First-principles data

formula  symmetry  system  method  remark  result  expt.
Ga₅As₄Sb(100) surface  Imm2  8.2-Å-thick slab  PBE0@PBE  -  theoretical band gap 2.15 eV  -
antimony oxybromide (SbOBr)  P4/nmm  sheet, 1 ML  HSE  -  theoretical band gap 2.60 eV  -
rucklidgeite (PbBi2Te4)  R-3m  -  r2SCAN+rVV10  -  theoretical band gap 0.83 eV  band gap 0.23 eV (an indirect gap, at 17 K, by angle-resolved photoemission, on a single crystal)
wurtzite aluminum phosphide  P6₃mc  substitutional sulfur on the phosphorus site, on 1 of 18 sublattice sites  GGA-PBE  doubtful: it includes the strain energy of another functional's geometry  substitution energy 0.55 eV  -
beta-silicon nitride  -  substitutional germanium on the nitrogen site (site 2 of 2), on 1 of 16 sublattice sites  PBE+D3(BJ)  -  theoretical widest gap near the Fermi level 2.434 eV; theoretical gap between filled and empty levels 0.000 eV  undoped Si3N4 (cubic spinel, Fd-3m): band gap 4.8 eV (powder, soft X-ray absorption and emission spectroscopy)
lithium aluminum hydride (LiAlH₄)  Cmm2  +0.75% biaxial strain in the (110) plane  GGA-PBEsol  -  lattice constant a 5.615 Å; lattice constant b 5.708 Å; lattice constant c 4.036 Å  -
GeSi₁₅  Amm2  neutral silicon vacancy (site 3 of 8), 32-site supercell, μ_Si at the Si-rich limit  GGA-PBE  doubtful: it includes the strain energy of another functional's geometry  defect formation energy 3.10 eV  -
C49 hafnium disilicide(001) surface  -  7.3-Å-thick slab  GGA-PBE  -  density of states within about 0.2 eV of the Fermi level 0.368 states/eV per atom  -
Mg2ZnO3  P-3m1  (10-10) surface, 5.2 Å film  PBE+D3(BJ)  doubtful: it includes the strain energy of another functional's geometry  surface energy 2.67 J/m2  -
Ga₃AlAs₂Bi₂  Cm  -  GGA-PBE  -  lattice constant a 14.23 Å; lattice constant b 4.317 Å; lattice constant c 7.471 Å; density 5.904 g/cm³; mean distance to the nearest neighbour 2.572 Å; β of the conventional cell 99.96 °  -
galena (lead sulfide)  Fm3̄m  neutral sulfur vacancy, 32-site supercell, μ_Pb at the Pb-rich limit  GGA-PBEsol  -  defect formation energy 0.97 eV  -
chalcostibite-type copper antimony diselenide(010) surface  -  6.1-Å-thick slab  GGA-PBE  -  ionization energy 4.96 eV  CuSbSe2 (Pnma): ionisation energy 4.88 eV (hydrazine solution-processed film)
Zr₂AlN MAX phase  -  substitutional oxygen on the nitrogen site, on 1 of 8 sublattice sites  GGA-PBE  -  lattice constant a 3.250 Å; lattice constant c 14.40 Å; mean distance from the doped site to its 6 nearest neighbours 2.302 Å; change in volume per atom -0.185 %  -
Al₄P₃Sb  R3m  substitutional iron on the aluminum site (site 4 of 4), on 1 of 16 sublattice sites  MACE-MPA-0 (machine-learned potential)  -  substitution energy 1.89 eV  -
GeBiSbTe₄  R3m  sheet, thickness of 2 layers  r2SCAN+rVV10  -  cleavage energy 0.31 J/m2  -
InGaN2  Pmc21  (010) surface, 17.5 Å film  LDA  -  ionization energy 5.49 eV  -